Ca2InN in Cmcm was studied in linear response in PBEsol, where its electron-phonon coupling λ equals 0.66.

PtRuTb2 in P4/mmm was studied in r²SCAN+rVV10, where its volume equals 20 Å³ per atom.

orthorhombic calcium titanate in Pnma was studied in r²SCAN with independent particles and HSE06's gap, at long wavelengths, where its long-wave birefringence by independent particles equals 0.004 and its long-wave refractive index by independent particles equals 2.23. Measurements on it find a size of the birefringence of 0.017 (perovskite, at 589 nm) and a refractive index of 2.34 (perovskite, at 589 nm).

Within r²SCAN, for the best-conducting or the mean polarisation, AuSb in Fm-3m (wavelength: 633, thickness: 10) is found to have an energy of the lowest plasmon for the best-conducting or the mean polarisation of 9.61 eV.

antimony telluroiodide (SbTeI) in C2/m was studied in r²SCAN with independent particles and HSE06's gap, at long wavelengths, where its long-wave birefringence by independent particles equals 0.528 and its long-wave refractive index by independent particles equals 3.48.

Within Boltzmann equation in r²SCAN+rVV10, chalcopyrite MgSb2Sn is found to have a ratio of the best direction's lattice thermal conductivity to the worst's at 300 K by the Boltzmann equation in r2SCAN of 1.01, a lattice thermal conductivity in its worst direction at 300 K by the Boltzmann equation in r2SCAN of 7.88 W/(m K), a mean width of the phonons, as a share of their frequency, in r2SCAN with dispersion forces at 300 K of 0.9 % and a mean lattice thermal conductivity at 300 K by the Boltzmann equation in r2SCAN of 7.90 W/(m K).

Within LDA, a (10-17)-oriented surface of pilsenite (Bi4Te3) is found to have a surface energy of 0.4 J/m².

Within r²SCAN+U, with HSE06's ε∞, wolframite-type MnMoO4 in P2/c is found to have a static permittivity of 17. In experiments on MnMoO4 (C2/m), the static permittivity is 9.32 (polycrystal, 97% dense, microwave dielectric measurement).

LiMnCl3 in R-3 was studied in r2SCAN, where its energy of formation equals -1.8 eV per atom.

Within r²SCAN+rVV10, MnScSi in P-62m is found to have a theoretical band gap of 0.0 eV.

Hg2S3Zn in Cc was studied in r²SCAN+rVV10, where its bulk modulus equals 68 GPa.

The (001) surface of Ta2Au in P42/mnm was studied in r2SCAN, where its work function equals 4.3 eV.

Within r²SCAN, for the best-conducting or the mean polarisation, Ni9Sb2Si in R-3m (remark: above a zero of ε1 at 3.09 eV that is too damped to count) is found to have an energy of the lowest plasmon for the best-conducting or the mean polarisation of 18.64 eV.

Se3TeZn4 in R3m was studied in r²SCAN's bands fitted to HSE06's (with spin-orbit coupling), where its band gap of the bands used, in HSE06 with spin-orbit coupling equals 1.24 eV.

Within r2SCAN, the (231) surface of TiRuSi in Ima2 is found to have a surface energy of 2.2 J/m².

As4Se5 in P21 was studied in r²SCAN, static, by perturbation theory, where its powder's static d equals 11.49 pm/V and its largest static d for like polarisations equals 19.19 pm/V.